Calculated properties

LDA predicts that a substitutional Cu impurity at the Pd site (next to 2 Au and 10 Pd) in cubic AuPd7 (Fm-3m) (1 in 28) has a DOS within ~0.4 eV of E_F of 1.493 states/eV per atom.

AM05 gives the (110) surface plane of cubic RuCs2Cl6 (Fm-3m) (14.3 Å film) a magnetization M of 0.22 Bohr magnetons per atom.

rVV10 predicts that a two-dimensional crystal of monoclinic Sn3VSSe7 (Pm) (2 layers) has a cleavage energy of 0.39 J/m².

HSE06 predicts that the (10-10) surface plane of hexagonal MoNbSi (P-62m) (6.0 Å film) (remark: doubtful: it includes the strain energy of another functional's geometry) has a surface energy γ of 3.00 J/m².

HSE06+D3 predicts that a sheet of CdBr2 (P63mc) (1 layer) has an electron affinity of 3.55 eV.

r2SCAN gives a neutral vacancy on the Fe sublattice in monoclinic NiFeHf6 (C2/m) (32-atom cell, from the pure elements) an E_form of 0.66 eV.

PBEsol gives the (10-10) surface plane of hexagonal GaCuMn (P-62m) (14.1 Å film) a calculated E_gap of 0.00 eV.

PBEsol gives trigonal Ag2CuSc3Se6 (P-31m) an elastic Debye temperature θ_D of 256.4 K.

rVV10 predicts that a substitutional Mn impurity at the Fe site in monoclinic FeNbSe2 (P21/c) (1 in 8) has an a-axis lattice constant of 7.632 Å, a length of lattice vector b of 6.144 Å, a lattice constant c of 7.912 Å, an average distance from the impurity site to the 9 nearest atoms of 2.622 Å and a relative variation of the volume per atom of 0.180 %.

HISS predicts that orthorhombic Cd3Mg2Te5 (Imm2) has a calculated direct gap E_g,dir of 2.491 eV. When Cd0.6Mg0.4Te (alloy, F-43m) is measured, the band gap is 2.35 eV (film, 5 K).

rev-vdW-DF2 gives triclinic SnMnSe4 (P-1) a DOS within ~0.4 eV of E_F of 0.399 states/eV per atom, an electron spin polarization in an energy window around E_F of -0.82 % and a max. atomic spin moment m_s of 2.969 Bohr magnetons.

r2SCAN predicts that Na substituting for Hf in HfNb2C2 (C2/m) (1 in 7) has a ΔE_sub of 4.36 eV.

r2SCAN gives a slab model of the (100) surface of IrPTe (about 10 Å thick (on the ordered crystal's own axes), with Se for the outermost Te) an E_vac − E_F of 5.03 eV.

r2SCAN+rVV10 gives monoclinic Tl2Ca2S2BrCl (Pm) a mixing energy relative to CaTlSCl and CaTlSBr in the R3m structure of 0.726 meV atom⁻¹.

SG4 predicts that a substitutional Ga impurity at the Sc site (next to 3 Se and 3 Te) in triclinic Sc3Te2Se2 (P-1) (1 in 12) (remark: doubtful: it includes the strain energy of another functional's geometry) has a ΔE_sub of 2.93 eV.

HSE06 gives the (100) surface plane of trirutile V2WO6 (9.3 Å film) (remark: doubtful: the run may have ended in a false, metastable or unconverged electronic or spin state) a magnetization M of 0.44 Bohr magnetons per atom.